Calculated properties

Compound  Symmetry  Case  Method  Volume [Å³/atom]  lab value
SSeW  C2/m  -  optPBE-vdW  20  -
NbO4Tl  P2/c  -  DFT-PBEsol  13  -
HOF  P212121  -  PBEsol+D3(BJ)  9  -
HfPtSi  F-43m  -2% uniaxial strain along [001]  DFT-PBEsol  18  unstrained HfPtSi (Pnma): volume = 15.91 Å³/atom (diffraction)